DFT results

| Compound | Symmetry | Case | expt. | Theory | Remark | Result |
|---|---|---|---|---|---|---|
| Li2Be2CSe | P4mm | - | - | RPBE | - | harmonic mean of the directional hole effective masses 0.694 m0 |
| rhombohedral ScAlN2 | No. 166 | - | - | revPBE | - | harmonic mean of the directional hole effective masses 0.487 m0 |
| tetragonal Sr2TiSnO6 | No. 123 | +4.5% [110]/[001] shear strain | - | DFT-PBEsol | doubtful | harmonic mean of the directional hole effective masses 1.118 m0 |
| monoclinic rubidium hydroxide (RbOH) | No. 11 | -0.75% equibiaxial strain in (010) | - | DFT-r2SCAN | - | harmonic mean of the directional hole effective masses 1.998 m0 |
| akimotoite (magnesium metasilicate) | No. 148 | -3% equibiaxial strain in (0001) | - | DFT-PBE | doubtful | harmonic mean of the directional hole effective masses 2.726 m0 |
| LiNbO3-type ZnGeO3 | R3c | -2% biaxial strain in the (10-10) plane | - | DFT (LDA) | - | harmonic mean of the directional hole effective masses 2.683 m0; total energy per atom referenced to zero strain 9.357 meV/atom; mean in-plane stress σ_∥ (positive = tensile) -8.263 GPa |
| orthorhombic HfWO5 | No. 31 | under uniaxial strain of -1% in the [001] direction | - | DFT-PBE | doubtful | harmonic mean of the directional hole effective masses 4.005 m0 |
| tetragonal Rb6BiAs | No. 123 | pressurized to 4.5 GPa | - | DFT-PBEsol | doubtful | harmonic mean of the directional hole effective masses 0.798 m0 |
| MgSnZn2O4 | P-42m | at 12 GPa | - | DFT-PBE | doubtful | harmonic mean of the directional hole effective masses 1.582 m0 |
| monoclinic Mo4S4SeTe3 | No. 6 | - | - | PBE+D3(BJ) | - | harmonic mean of the directional hole effective masses 1.276 m0 |
| SnSiO4 | I-4 | +1% biaxial strain in the (110) plane | - | DFT-PBEsol | doubtful | harmonic mean of the directional hole effective masses 4.757 m0 |
| orthorhombic Sn2GeSiO8 | No. 35 | +2% equibiaxial strain in (001) | - | AM05 | - | harmonic mean of the directional hole effective masses 1.602 m0; total energy per atom referenced to zero strain 7.518 meV/atom; mean in-plane stress σ_∥ (positive = tensile) 5.416 GPa |
| LiPb2O6I | Fm-3m | -1.5% biaxial strain in the (111) plane | - | AM05 | doubtful | harmonic mean of the directional hole effective masses 1.760 m0 |
| orthorhombic MgPbHfTiO6 | No. 38 | pressurized to 6 GPa | - | DFT-r2SCAN | - | harmonic mean of the directional hole effective masses 0.684 m0 |
| 3R-MoS2 | R3m | +1% biaxial strain in the (0001) plane | unstrained MoS2 (2H, P63/mmc): hole mass 0.8 m_e (in the basal plane, 20 K, ARPES) | DFT-PBE | - | harmonic mean of the directional hole effective masses 0.633 m0 |
| monoclinic Ga2Al4PAs5 | No. 8 | - | - | PW91 | - | harmonic mean of the directional hole effective masses 0.232 m0 |